Compound	Space group	Case	experiment	Theory	Volume per atom [Å³/atom]
tetragonal Zn4SSeTe2	No. 111	-	-	LDA	23.6
cubic PdO	No. 216	-	PdO (P42/mmc): volume 12.23 Å³/atom (diffraction)	MACE-MPA-0 (machine-learned potential)	15.0
monoclinic ordered Ge0.25Si0.75O2	No. 12	uniaxial strain ∥ [001]: +1%	-	rigid-ion Morse (force field)	8.7
trigonal Zn3SSeTe	No. 156	-	-	PET-OMat-S (machine-learned potential)	24.4
orthorhombic TiSi	No. 65	-	-	PET-MAD-S 1.6 (machine-learned potential)	14.5
hexagonal SrTiO3	No. 194	uniaxial strain ∥ [1-100]: -1%	unstrained SrTiO3 (Pm-3m): volume 11.85 Å³/atom (diffraction)	rigid-ion Morse (force field)	12.5
rhombohedral ordered Mg0.5Zn0.5Se	No. 160	4.5 GPa	-	r²SCAN	22.8
α-ZrSi	No. 62	(001) plane strained biaxially by -2.4%	unstrained ZrSi (Pnma): volume 17.41 Å³/atom (diffraction)	r²SCAN	17.0
orthorhombic IrCo4Al7	No. 47	-	-	SevenNet-l3i5 (machine-learned potential)	14.9
rhombohedral InGaSe2Te	No. 160	-	-	PBE+D3(BJ)	24.6
tetragonal WRuO4	No. 113	-	-	PET-OMat-S (machine-learned potential)	11.3
Fe3Co2O5	R-3m	-0.5% uniaxial strain along [0001]	-	GGA-PBEsol	9.4